Calculated properties

Compound, Space group, Case, Method, Remark, Result, experiment
rutile germanium dioxide, #136, "neutral Vac_O center, (001)-oriented, in-plane biaxial strain of -2%, supercell size 24 atoms", PBE+D3(BJ), -, calculated maximum gap around the Fermi energy 2.208 eV; calculated electronic gap between occupied and empty levels 2.208 eV, "undoped GeO2 (rutile, P42/mnm): band gap 4.68 eV"
ordered WS₀.₅Se₁.₅, #2, -, DFT-LDA, -, calculated maximum gap around the Fermi energy 0.878 eV; calculated electronic gap between occupied and empty levels 0.878 eV, -
BaPbS2, R-3m, -, r2SCANh, -, calculated maximum gap around the Fermi energy 2.655 eV; calculated electronic gap between occupied and empty levels 2.655 eV, -
3R-MoSSe, -, "Sb_Se center, 25% Sb doping", DFT-LDA, -, calculated maximum gap around the Fermi energy 0.316 eV; calculated electronic gap between occupied and empty levels 0.000 eV, "MoSSe (P3m1): band gap 1.96 eV (film, 1 layer, 13 K, scanning tunnelling spectroscopy)"
Ge₃BrI₅, #156, "neutral Vac_I center (site 2 of 5), supercell of 36 atoms", r2SCAN+rVV10, -, calculated maximum gap around the Fermi energy 0.660 eV; calculated electronic gap between occupied and empty levels 0.653 eV, -
lithium hydroxide, -, 2D sheet, HSE06@PBE, -, calculated maximum gap around the Fermi energy 5.599 eV; calculated electronic gap between occupied and empty levels 5.599 eV, -
ordered W₀.₂₅Mo₀.₇₅S₁.₅Se₀.₅, #187, -, PBE+D3(BJ), -, calculated maximum gap around the Fermi energy 0.770 eV; calculated electronic gap between occupied and empty levels 0.770 eV, -
GeSi5N8, Pm, "C substituting for N (site 7 of 8), 12.5% C", r²SCAN, -, calculated maximum gap around the Fermi energy 2.446 eV; calculated electronic gap between occupied and empty levels 0.813 eV, -
Mg₃AsSb, #6, "Li_Mg center (10-fold site), 1/18 substitution", GGA-PBE, -, calculated maximum gap around the Fermi energy 0.337 eV; calculated electronic gap between occupied and empty levels 0.000 eV, -
ordered Hf₀.₅Zr₀.₅Se₂, -, "neutral Vac_Zr center in a sheet, supercell of 24 atoms", HSE03, -, calculated maximum gap around the Fermi energy 0.873 eV; largest local spin magnetic moment μ_spin 0.310 μB, -
rock-salt RbH, Fm-3m, "neutral H vacancy, 32-atom cell", HSE06@PBE, -, calculated maximum gap around the Fermi energy 2.592 eV; calculated electronic gap between occupied and empty levels 0.967 eV; total spin moment ms of the cell 1 μB; largest local spin magnetic moment μ_spin 0.014 μB, "undoped RbH (Fm-3m): optical gap 4.91 eV (at an unstated temperature, by optical transmission)"
In2S3, Cc, -, GGA-PBE, -, calculated maximum gap around the Fermi energy 1.639 eV; calculated electronic gap between occupied and empty levels 1.639 eV, "In2S3 (beta, tetragonal, I41/amd): band gap 2.0 eV (single crystal, optical absorption)"
ordered ZnS₀.₅Te₀.₅, #160, -, GGA-PBE, -, calculated maximum gap around the Fermi energy 0.316 eV; calculated electronic gap between occupied and empty levels 0.316 eV, ZnS0.5Te0.5 (alloy): band gap 2.36 eV
ordered Cd₀.₅Hg₀.₅S₀.₅Se₀.₅, #25, "neutral S_Hg center, supercell of 32 atoms", HSEsol, doubtful, calculated maximum gap around the Fermi energy 0.920 eV, -
α-beryllium sulfate, -, "neutral Beᵢ center, supercell of 30 atoms", PBE0@PBE, -, calculated maximum gap around the Fermi energy 7.305 eV; calculated electronic gap between occupied and empty levels 7.305 eV, -
chromium(III) fluoride, #167, -, GGA-PBE, -, calculated maximum gap around the Fermi energy 1.117 eV; calculated electronic gap between occupied and empty levels 1.117 eV, -